Calculations on Cu2 Nb8 O21 (C2/m) with r2SCAN yield a volume of 11.0 Å3/atom. In experiments on it, the volume is 10.94 Å³/atom (223 K, diffraction).
With r2SCAN0, we obtain for Ba11Sr4LaO16 (I4/mmm) a volume of 19.8 Å3/atom.
Calculations on In9 Ir4 Sc11 (Cmmm) with r2SCAN+rVV10 yield a volume of 20.4 Å3/atom.
Calculations on La3BiO6 (R-3) with r2SCANh yield a volume of 18.0 Å3/atom.
With r2SCAN+rVV10, we obtain for Cu1 Hg1 In1 Te3 (I-42d) a volume of 31.4 Å3/atom.
With r2SCAN+rVV10, we obtain for Pb1 Pt2 Te3 (P-3m1) a volume of 25.8 Å3/atom.
Calculations on Na2 O5 Os1 (P2_1/c) with r2SCAN yield a volume of 12.7 Å3/atom.
Calculations on Y4Se7 (P-42m) with optB86b-vdW yield a volume of 23.8 Å3/atom.
Calculations on Mg1 Ni1 O2 (I4_1/amd) with r2SCAN+U yield a volume of 9.2 Å3/atom.
With r2SCAN, we obtain for Au2 Ba1 O4 (I4_1/a) a volume of 15.4 Å3/atom. In experiments on Au2 Ba1 O4 (I41/a), the volume is 15.14 Å³/atom (diffraction).
Calculations on Cu1 In2 Li1 Te4 (I-4) with HSE06 yield a volume of 31.7 Å3/atom.
Calculations on B16 Cu1 O48 Sr7 Zr8 (P1) with r2SCAN0 yield a volume of 11.8 Å3/atom.
Calculations on Pd40 Sn8 Ta1 Y7 (I4/mmm) with r2SCAN yield a volume of 17.8 Å3/atom.
Calculations on Co2 Ir1 (Cmcm) with r2SCAN yield a volume of 12.1 Å3/atom.
Calculations on Al1 Hf1 Ni1 (P-62m) with r2SCAN yield a volume of 15.4 Å3/atom.
With r2SCAN, we obtain for Sr3Zn3Ga (C2/m) a volume of 27.7 Å3/atom.
Calculations on Hf1 Mg1 N2 (I4_1/amd) with HSEsol yield a volume of 10.9 Å3/atom.
Calculations on Ag7Sn (Fm-3m) with r2SCAN+rVV10 yield a volume of 17.6 Å3/atom.
With r2SCAN, we obtain for Ga1 N2 Ti4 (P6_3/mmc) a volume of 12.7 Å3/atom.
Calculations on Cd1 O6 V2 (Pnma) with r2SCAN yield a volume of 11.3 Å3/atom. Measurements on Cd1 O6 V2 (C2/m) find a volume of 12.01 Å³/atom (diffraction).
Calculations on Li2TiVO5 (P4/nmm) with r2SCAN+U yield a volume of 11.1 Å3/atom.
With r2SCAN, we obtain for In4 Pt1 Sr1 (Cmcm) a volume of 24.6 Å3/atom.
Calculations on Ca2LaRuO6 (Pc) with r2SCAN yield a volume of 13.2 Å3/atom.
Calculations on MgZn3S4 (Pmn21) with r2SCAN yield a volume of 20.3 Å3/atom.